Simulation summary

Formula  Symmetry  System  Theory  Remark  Result  observed
Ag2Hg  P6/mmm  on the lattice of Ag2Bi  r2SCAN meta-GGA  doubtful  Fermi velocity averaged over the Fermi surface 10.53 10⁵ m/s  -
AgLi  Pm-3m  on the lattice of AgMg  DFT (PBE)  doubtful  Fermi velocity averaged over the Fermi surface 9.034 10⁵ m/s  -
TiFe  Pm-3m  at 2 GPa  PW91  -  Fermi velocity averaged over the Fermi surface 4.148 10⁵ m/s; ħω_p (directional average) 3.759 eV; product of resistivity and electron mean free path, averaged over directions 19.33 10⁻¹⁶ Ω m²  -
Ag  Fm-3m  -  rSCAN  -  Fermi velocity averaged over the Fermi surface 14.72 10⁵ m/s  -
Hg2AsCl  P3m1  -  PBE+D3(BJ)  doubtful  Fermi velocity averaged over the Fermi surface 3.080 10⁵ m/s  -
Mg3Bi  Pm-3m  on the lattice of Mg3Sb  rSCAN  doubtful  Fermi velocity averaged over the Fermi surface 10.14 10⁵ m/s  -
In2Pb  Fm-3m  on the lattice of Mg2Pb  revPBE+D3(BJ)  -  Fermi velocity averaged over the Fermi surface 10.51 10⁵ m/s  -
TaNbC  P3m1  +3% biaxial strain in the (11-20) plane  DFT-LDA  doubtful  Fermi velocity averaged over the Fermi surface 2.588 10⁵ m/s  -
L21 FeCo2In  -  at 3 GPa  r2SCAN meta-GGA  -  Fermi velocity averaged over the Fermi surface 4.601 10⁵ m/s; largest local magnetic moment (spin contribution) 2.987 Bohr magnetons  -
manganese monotelluride (MnTe)  P63/mmc  -  DFT (PBEsol)  -  Fermi velocity averaged over the Fermi surface 3.233 10⁵ m/s; largest local magnetic moment (spin contribution) 3.573 Bohr magnetons  ordered moment = 4.62 μB (for Mn, at 2 K, by neutron diffraction, on a single crystal)
HfMoN2  P-3m1  +2.25% uniaxial strain along [1-100], other dimensions held  r2SCAN meta-GGA  doubtful  Fermi velocity averaged over the Fermi surface 3.412 10⁵ m/s  -
Hg3Bi  Fm-3m  -  DFT (PBEsol)  -  Fermi velocity averaged over the Fermi surface 7.994 10⁵ m/s; single-crystal elastic constant C11 43.01 GPa; single-crystal elastic constant C12 58.89 GPa; single-crystal elastic constant C44 -13.57 GPa  -
HgGeN2  P3m1  -  DFT (PBEsol)  -  Fermi velocity averaged over the Fermi surface 1.724 10⁵ m/s  -
NaCl-type thulium monophosphide  -  -  r2SCAN meta-GGA  -  Fermi velocity averaged over the Fermi surface 1.157 10⁵ m/s; spin polarization near the Fermi level -91.57 %; largest local magnetic moment (spin contribution) 1.667 Bohr magnetons  -
elemental gallium (Ga)  Im-3m  -  DFT (PBEsol)  doubtful  Fermi velocity averaged over the Fermi surface 16.50 10⁵ m/s  -
L12 Pd3Fe  Pm-3m  -  r2SCAN meta-GGA  doubtful  Fermi velocity averaged over the Fermi surface 3.768 10⁵ m/s  -